TaFeSr2O6 in P2_1/c, no. 14 by G0W0 from r2SCAN → spin-conserving Eg^dir (G0W0/r²SCAN) 3.26 eV, energy separation between spin-up and spin-down conduction band edges from one-shot GW on r2SCAN 0.00 eV, G₀W₀(r²SCAN) bandgap 3.24 eV, exchange splitting of the valence band maximum from G₀W₀ on top of r²SCAN 0.00 eV [expt.: TaFeSr2O6 (alloy, Pnma): band gap = 2.08 eV (nanostructure, diffuse reflectance)]